Task: estimate the PET-OMat-S (machine-learned potential) result for K2MoAgBr6 (space group Fm-3m).
Answer: formation energy from the elements -1.08 eV/atom

Task: estimate the PET-MAD-S 1.6+D3(BJ) (machine-learned potential) result for Ba3B2N4 (barium nitridoborate) (space group P212121) (+2.4% biaxial strain parallel to (001)).
Answer: average volume per atom 19.5 Å³ per atom
Experiment gives unstrained Ba3B2N4 (P212121) a volume of 19.25 Å³/atom (diffraction).

Task: estimate the MACE-MPA-0 (machine-learned potential) result for Pd (space group I4/mmm).
Answer: total energy with respect to the face-centered cubic phase 43.90 meV/atom

Q: What does DFT (PBE) give for In2AuBi (space group F-43m) (lattice fixed to that of Li2AuBi) (remark: doubtful)?
A: The mean Fermi speed is 7.801 10⁵ m/s.

Task: estimate the SevenNet-l3i5 (machine-learned potential) result for CuGaOS (space group P3m1).
Answer: compression modulus 71 GPa

Q: What does PET-OMat-S (machine-learned potential) give for Co3PtSi4 (space group R3) (uniaxial strain ∥ [0001]: +2%)?
A: The average volume per atom is 11.9 Å³ per atom.

Task: estimate the optB88-vdW result for ordered CdSe0.8Te0.2 (space group Imm2).
Answer: formation energy from the elements -0.56 eV/atom

Task: estimate the SevenNet-0 (machine-learned potential) result for BAl3As3Sb (space group Ima2).
Answer: lowest q = 0 optical phonon frequency ν_opt (minus sign if imaginary) 62.45 1/cm

Task: estimate the GLLB-SC result for delafossite CuRhO2.
Answer: hole conductivity effective mass (directional harmonic mean) 2.148 mₑ

Task: estimate the DFT (PBE) result for RuNiCu (space group Fmm2) (lattice fixed to that of CoNiCu).
Answer: nearest-neighbor distance averaged over all atoms 2.407 Å and mean bond length between the Ru site and its 14 nearest neighbours 2.646 Å

Q: What does PET-OMat-S (machine-learned potential) give for ordered Sn0.25Si0.75O2 (space group C2/m) (-3% biaxial strain parallel to (010))?
A: The average volume per atom is 8.7 Å³ per atom.

Task: estimate the DFT (PBE) result for Li2NaCrF6 (space group Fm-3m).
Answer: density 2.509 g/cm³, nearest-neighbor distance averaged over all atoms 2.127 Å, length of lattice vector a 8.128 Å and mean bond length between the Li site and its 12 nearest neighbours 2.876 Å